Compound  Symmetry  Case  Functional  Mean atomic volume [Å³/atom]  experiment
In2ZrTi  P4mm  -  rev-vdW-DF2  22  -
LiSrCuF6  P312  -  HISS  13  -
sodium lead thallium bromide NaPbTlBr6  P312  -  SevenNet-l3i5+D3(BJ) (machine-learned potential)  33  -
hcp titanium  -  -1% uniaxial strain along [0001]  PET-MAD-S 1.6 (machine-learned potential)  17  unstrained Ti (P63/mmc): volume = 17.64 Å³/atom (diffraction)
Zr4Te3Se  I4mm  -  rVV10  25  -
MgHfPt2  Fm-3m  -  LAK  17  -
Pt2AuAl intermetallic  P4/mmm  -  r2SCAN+rVV10  15  -
SnAuAgIn intermetallic  P4_2/mmc  -  HSE06  21  -
In2S3  Pbcn  -  MACE-MPA-0 (machine-learned potential)  22  In2S3 (R-3c): volume = 21.83 Å³/atom (diffraction)
potassium magnesium zinc fluoride K2MgZnF6  Fm-3m  -  LDA  12  -
MoIr3 intermetallic  P6_3/mmc  +2.4% biaxial strain in the (11-20) plane  PET-MAD-S 1.6 (machine-learned potential)  15  unstrained MoIr3 (P63/mmc): volume = 14.29 Å³/atom (diffraction)
potassium sodium gallium iodide K2NaGaI4  P2/m  -  HSE06  41  -
titanium niobium selenide TiNbSe4  P2/m  +2% biaxial strain in the (001) plane  HSE06+D3(BJ)  21  -
nickel carbide  R-3c  +2.4% biaxial strain in the (0001) plane  HSE06  10  -
InB3N3As  P3m1  -  PBEsol  12  -
BiTeF  P6_3mc  -2% biaxial strain in the (0001) plane  AM05  27  -
MgCu2GeSe4  I-42m  -  PET-OMat-S (machine-learned potential)  23  -
bismuth tellurochloride  P6_3mc  -  r2SCAN+D3(BJ)  33  -
sodium silver gold fluoride Na3Ag2AuF6  C2/m  -  PET-MAD-S 1.6 (machine-learned potential)  15  -
WMo3 intermetallic  Immm  -  r²SCAN  16  -
ZrAuIn intermetallic  F-43m  -  HSEsol  22  -
chalcopyrite magnesium silicon nitride  -  at 5 GPa  WC  10  -
barium strontium tin oxide BaSr2SnO  P4/mmm  -  r²SCAN  29  -
Cs2PbCl2At2  I4/mmm  +1% uniaxial strain along [110]  PET-MAD-S 1.6 (machine-learned potential)  46  -